## rhombohedral MoV3Nb2 (R-3m), -2% equibiaxial strain in (0001)
LDA (VWN) results
remark: doubtful: the average over energy may be far from the value at the Fermi level itself, and can even change the other way
density of electronic states g(E) within roughly 0.2 eV on either side of the Fermi level: 0.777 states/eV per atom

## B2 iron monosilicide, -0.5% strain applied along the [001] axis
DFT-r2SCAN results
density of electronic states g(E) within roughly 0.2 eV on either side of the Fermi level: 0.278 states/eV per atom
E_strain: 0.358 meV/atom
uniaxial stress (+ tensile, − compressive): -2.281 GPa

## orthorhombic Ni2LaGe (Cmcm), +0.8% equibiaxial strain in (001)
DFT-HSE06 results
density of electronic states g(E) within roughly 0.2 eV on either side of the Fermi level: 0.525 states/eV per atom

## Co4Pd3Ni3 (P3m1), -1% uniaxial strain along [11-20]
HISS results
density of electronic states g(E) within roughly 0.2 eV on either side of the Fermi level: 0.261 states/eV per atom
spin polarization P close to the Fermi level: -20.53 %
largest on-site spin moment: 2.097 μ_B

## cubic TiCuSrH6 (F-43m)
DFT-r2SCAN results
density of electronic states g(E) within roughly 0.2 eV on either side of the Fermi level: 0.774 states/eV per atom
spin polarization P close to the Fermi level: 95.66 %
largest on-site spin moment: 0.791 μ_B

## orthorhombic Pt5IrMo2 (Amm2), +2% (001) biaxial strain, out-of-plane dimension fixed
DFT (LDA) results
density of electronic states g(E) within roughly 0.2 eV on either side of the Fermi level: 0.803 states/eV per atom

## tetragonal Mn2Au5Sb (I4/mmm)
vdW-DF-cx results
density of electronic states g(E) within roughly 0.2 eV on either side of the Fermi level: 0.507 states/eV per atom
largest on-site spin moment: 4.033 μ_B

## orthorhombic HgFe5 (Cmmm)
DFT-PBEsol results
density of electronic states g(E) within roughly 0.2 eV on either side of the Fermi level: 0.747 states/eV per atom
spin polarization P close to the Fermi level: -31.56 %
largest on-site spin moment: 2.561 μ_B

## tetragonal Al3CuCo2 (P4/mmm), +0.75% equibiaxial strain in (100)
BEEF-vdW results
density of electronic states g(E) within roughly 0.2 eV on either side of the Fermi level: 0.444 states/eV per atom
E_strain: 1.042 meV/atom
half-trace of the in-plane stress tensor (compression negative): 1.795 GPa

## tetragonal NiTa7 (I4/mmm)
DFT-r2SCAN results
density of electronic states g(E) within roughly 0.2 eV on either side of the Fermi level: 0.710 states/eV per atom

## hcp molybdenum
DFT-PBEsol results
density of electronic states g(E) within roughly 0.2 eV on either side of the Fermi level: 1.294 states/eV per atom
mean Fermi speed: 5.163 10⁵ m/s
energy relative to bcc: 441.8 meV/atom

## rhombohedral AgCo4 (R-3m)
DFT-HSE06 results
density of electronic states g(E) within roughly 0.2 eV on either side of the Fermi level: 0.464 states/eV per atom
spin polarization P close to the Fermi level: -55.94 %
largest on-site spin moment: 2.091 μ_B

## tetragonal PtRu4Nb3 (I4/mmm)
DFT-HSE06 results
density of electronic states g(E) within roughly 0.2 eV on either side of the Fermi level: 0.395 states/eV per atom

## tetragonal NbTiBa2O6 (P4/mmm), shear strain of +3.38% between the [100] and [001] directions
DFT-r2SCAN results
density of electronic states g(E) within roughly 0.2 eV on either side of the Fermi level: 0.213 states/eV per atom
E_strain: 5.053 meV/atom
shear component of the stress tensor: 3.616 GPa

## cubic Pd7Fe (Fm-3m), +1.5% equibiaxial strain in (110)
DFT (LDA) results
density of electronic states g(E) within roughly 0.2 eV on either side of the Fermi level: 1.349 states/eV per atom
spin polarization P close to the Fermi level: -27.19 %
largest on-site spin moment: 3.296 μ_B
magnetocrystalline anisotropy energy (positive for an easy axis): -0.003 meV/atom
MAE per unit volume (positive for easy-axis anisotropy): -0.031 MJ/m³
orbital magnetic moment μL of the most magnetic species: 0.074 μ_B

## monoclinic PdCoZr2Si2 (C2/m)
DFT (LDA) results
density of electronic states g(E) within roughly 0.2 eV on either side of the Fermi level: 0.553 states/eV per atom

## HfTe (P4/nmm), +2.4% biaxial strain in the (001) plane
rSCAN results
density of electronic states g(E) within roughly 0.2 eV on either side of the Fermi level: 0.550 states/eV per atom
mean Fermi speed: 3.248 10⁵ m/s

## cubic IrCr3 (Pm-3n), pressurized to 5 GPa
DFT-PBEsol results
density of electronic states g(E) within roughly 0.2 eV on either side of the Fermi level: 1.430 states/eV per atom

## monoclinic CuIrWTi (Pm)
DFT-r2SCAN results
density of electronic states g(E) within roughly 0.2 eV on either side of the Fermi level: 0.568 states/eV per atom

## Heusler SnCo2Ti, -1.5% equibiaxial strain in (110)
DFT-PBEsol results
density of electronic states g(E) within roughly 0.2 eV on either side of the Fermi level: 0.488 states/eV per atom
mean Fermi speed: 2.453 10⁵ m/s
spin polarization P close to the Fermi level: 12.32 %
largest on-site spin moment: 0.990 μ_B
E_strain: 7.124 meV/atom
half-trace of the in-plane stress tensor (compression negative): -5.424 GPa
experiment: unstrained SnCo2Ti (Fm-3m): ordered moment = 1.03 μB (for Co, Moment per Co)

## LaPtGaSi (Cmcm)
optB88-vdW results
density of electronic states g(E) within roughly 0.2 eV on either side of the Fermi level: 0.431 states/eV per atom

## tetragonal IrHfSi5 (P4/mmm)
optB88-vdW results
density of electronic states g(E) within roughly 0.2 eV on either side of the Fermi level: 0.562 states/eV per atom

## orthorhombic Pt2Nb3Hf3 (Pmm2), -4.5% strain along [010], no Poisson relaxation
DFT-r2SCAN results
density of electronic states g(E) within roughly 0.2 eV on either side of the Fermi level: 0.557 states/eV per atom
E_strain: 43.39 meV/atom
uniaxial stress (+ tensile, − compressive): -17.96 GPa

## Ag2CuIn (P3m1)
DFT-PBEsol results
remark: doubtful
density of electronic states g(E) within roughly 0.2 eV on either side of the Fermi level: 0.277 states/eV per atom

## rhombohedral SnPdCu2 (R3m), pressurized to 2.5 GPa
DFT-PBEsol results
density of electronic states g(E) within roughly 0.2 eV on either side of the Fermi level: 0.321 states/eV per atom

## orthorhombic NiCoSc6 (Pmmm)
DFT-r2SCAN results
density of electronic states g(E) within roughly 0.2 eV on either side of the Fermi level: 0.762 states/eV per atom
spin polarization P close to the Fermi level: 46.48 %
largest on-site spin moment: 1.276 μ_B

## FeZnSn2O6 (R3)
DFT-r2SCAN results
density of electronic states g(E) within roughly 0.2 eV on either side of the Fermi level: 0.493 states/eV per atom
spin polarization P close to the Fermi level: -96.13 %
largest on-site spin moment: 3.722 μ_B

## tetragonal Cr3V5 (P4/mmm), +2% strain applied along the [110] axis
DFT-r2SCAN results
density of electronic states g(E) within roughly 0.2 eV on either side of the Fermi level: 1.081 states/eV per atom
E_strain: -0.510 meV/atom
uniaxial stress (+ tensile, − compressive): -0.005 GPa

## trigonal PbFe5 (P-3m1), moments aligned ferromagnetically
PBEsol+SOC results
density of electronic states g(E) within roughly 0.2 eV on either side of the Fermi level: 0.673 states/eV per atom
largest on-site spin moment: 2.445 μ_B
maximum absolute site-resolved orbital moment m_orb: 0.076 μ_B

## tetragonal Ru2MoNb3 (P4/mmm), +2% equibiaxial strain in (001)
BEEF-vdW results
remark: doubtful
density of electronic states g(E) within roughly 0.2 eV on either side of the Fermi level: 0.882 states/eV per atom

## orthorhombic MnFe2 (Cmcm)
DFT-r2SCAN results
density of electronic states g(E) within roughly 0.2 eV on either side of the Fermi level: 1.558 states/eV per atom
isotropic shear modulus μ (Hill approximation): 164.9 GPa
Hill-averaged Young's modulus: 421.6 GPa
ν (Hill average): 0.278
longitudinal acoustic velocity (polycrystalline average): 7.660 km/s
transverse wave speed cT in a polycrystalline solid: 4.246 km/s

## monoclinic WLaSr2O6 (C2/m), -0.5% equibiaxial strain in (001)
DFT-PBEsol results
density of electronic states g(E) within roughly 0.2 eV on either side of the Fermi level: 0.419 states/eV per atom
E_strain: 0.373 meV/atom
half-trace of the in-plane stress tensor (compression negative): -0.766 GPa